First-principles data

Formula & Space group & Theory & Remark & Result & lab value \\
\hline
monoclinic KLuW2O8 & - & r2SCAN+D4 & - & ΔH_f -2.79 eV atom⁻¹ & - \\
polydymite (Ni3S4) & - & DFT (PBEsol) & - & ΔH_f -0.48 eV atom⁻¹ & formation enthalpy -301.2 kJ/mol (298 K) \\
samarium bismuth tungsten oxide (SmBiW2O9) & Pnma, no. 62 & HSE06+D3 & - & ΔH_f -2.30 eV atom⁻¹ & - \\
FeOCl & Pmmn & DFT-LDA & - & total magnetic moment per atom 0.33 Bohr magnetons per atom & - \\
inverse spinel NiFe2O4 & Imma, no. 74 & r2SCAN0 & - & ΔH_f -2.04 eV atom⁻¹ & NiFe2O4 (trevorite, Fd-3m): formation enthalpy -1070.5 kJ/mol (298 K) \\
SbSeI & Pnma & r2SCAN meta-GGA & - & V/N 33.9 Å^3/atom & volume 31.15 Å³/atom (diffraction) \\
barium boride (BaB6) & Pm-3m, no. 221 & vdW-DF-cx & - & c33 393 GPa; c44 106 GPa; c66 106 GPa & - \\
monoclinic B2S3 & P21/c, no. 14 & r2SCAN meta-GGA & - & atomization energy per atom 4.74 eV atom⁻¹ & B2S3 (phase not stated): cohesive energy 4.4 eV per atom (heats of formation) \\
orthorhombic perovskite LaGaO3 & - & r2SCAN+rVV10 & - & c33 342 GPa; c44 107 GPa; c66 88.4 GPa & - \\
Ba6SbB3S12 & P21/c, no. 14 & B3LYP & it relaxed far from the starting structure & calculated smallest direct gap 3.97 eV & - \\
barium manganese phosphide (BaMn2P2) & I4/mmm, no. 139 & PBE0 & - & incompressibility 53 GPa & - \\
Ba2V4Te3O18 & C2/c, no. 15 & MS2 & - & length of lattice vector a 19.881 angstrom; unit cell dimension b 5.654 angstrom; c-axis lattice parameter 14.841 angstrom; lattice angle β 99.26 deg & - \\